DFT results

orthorhombic HfFeSi [Pnma], (010)-oriented surface, d<sub>slab</sub> = 5.9 Å / PBEsol (remark: doubtful) / mean distance to the nearest neighbour: 2.371 Å / distance between the film's outermost nuclei: 4.157 Å / shortest distance between two atoms: 2.260 Å
zinc blende gallium monoarsenide [F-43m] / PBEsol / volume: 23.0 Å³ per atom [observed: volume 22.59 Å³/atom (diffraction)]
corundum-type diindium trioxide [R-3c], neutral point defect V<sub>O</sub>, 40-site supercell, μ_O at the O-rich limit / PW91 (remark: doubtful: it includes the strain energy of another functional's geometry) / formation energy: 3.62 eV
tetragonal ErCsSe₄ [No. 125] / r2SCAN (remark: not the ground state) / density of states within about 0.4 eV of the Fermi level: 0.221 states/eV per atom / spin polarisation near the Fermi level: -65.21 % / largest spin moment on one atom: 2.893 μB
Nb1 S2 Te2 W1, 2D sheet / LDA / formation energy: -0.65 eV per atom
alpha-copper indium selenide, neutral point defect V<sub>Se</sub>, 32 atoms per supercell, pure elements as reference / LDA (remark: doubtful: it includes the strain energy of another functional's geometry) / formation energy: 2.42 eV
hexagonal LaNbGe<sub>3</sub> [P6<sub>3</sub>/mmc] / r2SCAN / density of states within about 0.4 eV of the Fermi level: 0.385 states/eV per atom
tetragonal ordered AlP<sub>0.5</sub>As<sub>0.5</sub> [P-4m2], (100)-oriented surface, d<sub>slab</sub> = 9.9 Å / PBE / ionization potential: 5.44 eV
SnPtS2Se2 [Pm], P substituting for Se (next to 1 Pt and 2 Sn), 1 in 8 / LDA / computed widest gap near the Fermi level: 0.225 eV / computed gap between filled and empty levels: 0.000 eV
monoclinic ordered Mg<sub>0.2</sub>Zn<sub>0.8</sub>O [C2/m], (100)-oriented surface, d<sub>slab</sub> = 13.0 Å / PBEsol / surface energy: 2.03 J/m²
hexagonal NiAl<sub>7</sub> [P-6m2], (11-20)-oriented surface, d<sub>slab</sub> = 5.7 Å / PBE / work function: 3.97 eV
WC-type NbN [P-6m2], (11-20) surface, 8.8 Å film / PBE (remark: doubtful: it includes the strain energy of another functional's geometry) / surface energy: 2.90 J/m²
Y2PN [P4/mmm] / PET-OMat-S (machine-learned potential) / volume: 19.1 Å³ per atom
trigonal Rb<sub>2</sub>IrF<sub>6</sub> [P-3m1], neutral point defect F<sub>i</sub>, cell size N<sub>atoms</sub> = 27 / PBE (remark: doubtful) / density of states within about 0.4 eV of the Fermi level: 0.302 states/eV per atom / spin polarisation near the Fermi level: -76.94 %
ScInAlN3 [Imm2] / PBE / hole mass (harmonic mean over directions): 0.491 m_e
Heusler LiPd<sub>2</sub>Ge / WC (remark: doubtful: it includes the strain energy of another functional's geometry) / formation energy: -0.61 eV per atom